## SiC (P-6m2), +2% uniaxial strain along [1-100]
GFN1-xTB (tight binding) results
atomic volume: 16 Å3/atom
lab value: unstrained SiC (24-layer polytype, R3m): volume = 10.37 Å³/atom (diffraction)

## InGaAl₂P₃As (Amm2), 50% unlike-species pairs, Amm2 ordering
GFN1-xTB (tight binding) results
atomic volume: 23 Å3/atom